First-principles data

crystal, symmetry, system, functional, remark, result, expt.
CdGa₃₀P₃₀S, R3, -, r²SCANh, -, net spin moment 0.0 μB/atom, -
beta-Ti₃Au, Pm3̄n, -, "r²SCAN, from the Fermi surface", -, direction-averaged plasma frequency 2.56 eV, -
indium mononitride, Pbam, -, DFT-HSE06, -, calculated band gap 0.7 eV, InN (P63mc): band gap 0.7 eV (photoluminescence)
Sm₃O₃(PO₄), C2/m, temperature: 300, "Boltzmann equation in PET-OMat, on a structure that the potential relaxed and DFT didn't", -, "relative coherence contribution to the lattice thermal conductivity at room temperature (BTE, machine-learned potential) 19.59 %; Γ_4ph/Γ_total of heat-carrying modes (300 K, BTE, ML potential) 8.1 %; MLIP-BTE mean free path Λ50 at 50% thermal conductivity accumulation at room temperature 41.5 nm; lattice thermal conductivity κa at room temperature (Boltzmann transport, ML potential) 2.72 W/mK; MLIP-based phonon thermal conductivity in the b direction at room temperature from Boltzmann transport theory 1.70 W/mK; lattice thermal conductivity along the c axis at room temperature (BTE, MLIP) 2.72 W/mK", -
HfZr3O6S2, Pcca, -, DFT-HSE06, -, calculated band gap 2.0 eV, -
HgZn₂SbI₃, Pmm2, -, r²SCAN+rVV10, -, bulk elastic modulus 20 GPa, -
NbBe₂C₂, P3̄m1, -, DFT-r2SCAN, -, modulus of elasticity in shear 231 GPa; elastic modulus 531 GPa, -
GeSi₂Sb, R3̄m, -, r²SCAN+D4, -, formation enthalpy 0.1 eV/atom, -
NaCl-type magnesium telluride, -, -, r²SCAN+rVV10, -, average volume per atom 26 Å^3/atom, MgTe (P63mc): volume 32.42 Å³/atom (diffraction)
Nd₃Ni₂TaO₉, P2₁/c, -, r²SCAN+U, -, modulus of elasticity in shear 76 GPa, -
ordered Ta₃Sn₀.₅Ge₀.₅, Pm3̄, -, DFT-r2SCAN, -, calculated band gap 0.0 eV, -
MgCo2O4, P4122, -, DFT-HSE06, -, calculated min. direct gap 2.68 eV, -
LaCdPO, P4/nmm, -, DFT-r2SCAN, -, average volume per atom 20 Å^3/atom, -
ZrCuSiAs-type LaZnAsO, -, -, DFT-r2SCAN, -, calculated band gap 0.9 eV, "optical gap 1.5 eV (direct allowed; weak absorption tail below 3 eV, assigned with bulk data and calculations, optical absorption)"
Ag2MgSiSe4, I-4, -, DFT-r2SCAN, -, density ρ 4.84 g/cc; decomposition energy ΔEd (compound minus competing phases) 16 meV per atom; cohesive energy per atom 3.40 eV/atom, -
Al3VO6, R3, -, r²SCAN+U, -, calculated band gap 1.8 eV, -
CuV2O6, Pbcn, -, DFT-PBEsol, the magnetic order is undecided, net spin moment 0.1 μB/atom, -
InGa₂N₃, Cmc2₁, -, r²SCAN+rVV10, -, density ρ 6.55 g/cc; decomposition energy ΔEd (compound minus competing phases) 10 meV per atom; cohesive energy per atom 4.37 eV/atom, -
AcCu₂Al₃, P6/mmm, -, DFT-r2SCAN, -, electrical resistivity of a square nanowire 8 nm wide at room temperature (r2SCAN) 30.6 μΩ cm, -
CsSr2LaNi8P8, P4/nmm, -, DFT-PBEsol, -, ρλ 13.9 10⁻¹⁶ Ω m²; ρλ figure of merit along the optimum axis 9.3 10⁻¹⁶ Ω m²; (ρλ)_max (worst axis) 803.6 10⁻¹⁶ Ω m²; spin polarization P of the electric current (P < 0 for minority spin) 0.00 %; intermediate-to-minimum plasma frequency ratio 9.5, -
In₃S₄, Cmmm, -, DFT-r2SCAN, -, density ρ 4.93 g/cc; decomposition energy ΔEd (compound minus competing phases) 45 meV per atom; cohesive energy per atom 3.41 eV/atom; D(EF) 0.13 per eV per atom, -
NaCu₇Ti₂Se₈, P4̄m2, "temperature: 300, bands: hse06, carriers: electrons, doping: 19", "AMSET without the carriers' screening of phonons (r²SCAN's bands fitted to HSE06's, with spin-orbit coupling)", -, "S (AMSET, ne = 10¹⁹ cm⁻³, T = 300 K) -507 uV/K; peak n-type thermoelectric power factor S²σ at room temperature from AMSET 14.5 μW/(cm K²); n-type PF_max at room temperature (AMSET, best axis) 16.1 μW/(cm K²); n-type power factor anisotropy at room temperature (AMSET, best-axis peak over worst-axis value at the same doping) 1.2; peak dimensionless figure of merit for electron carriers at room temperature with an assumed phonon thermal conductivity κph 0.35", -
NiSn(BO₃)₂, R3̄, -, r²SCAN+U, -, bulk elastic modulus 176 GPa, -
gadolinium disilicate, Fd3̄m, (110) facet, DFT-r2SCAN, -, surface energy per unit area 0.8 J/m2, -
hR24-tungsten triboride, -, -, "r²SCAN, harmonic", -, "highest phonon frequency calculated with r2SCAN 991 cm^-1; min. cell-doubling phonon freq. (r2SCAN, imaginary as negative) 129 cm^-1; upper bound of the lowest-frequency phonon gap divided by its lower bound (r²SCAN calculation, 1 without a gap) 1.81", -
Mn₅Sn₇, I4mm, -, DFT-r2SCAN, -, calculated band gap 0.0 eV, -
La₃AlPo₆, Cmc2₁, (021) facet, DFT-r2SCAN, -, surface energy per unit area 0.3 J/m2, -
Rb₂HfGe₃O₉, P6₃/m, -, r²SCANh, -, formation enthalpy -2.3 eV/atom, -
Zn₂WMo₂O₈, Cmc2₁, -, DFT-r2SCAN, -, average volume per atom 11 Å^3/atom, -
chalcopyrite zinc silicon nitride, -, -, DFT-r2SCAN, -, density ρ 4.93 g/cc; decomposition energy ΔEd (compound minus competing phases) 7 meV per atom; cohesive energy per atom 4.88 eV/atom, -
titanium(II) bromide, P6₃/mmc, -, G0W0 with spin-orbit coupling, -, calculated band gap 1.0 eV, -
LiSc(CN2)2, C2/m, -, DFT-HSE06, -, average volume per atom 11 Å^3/atom, -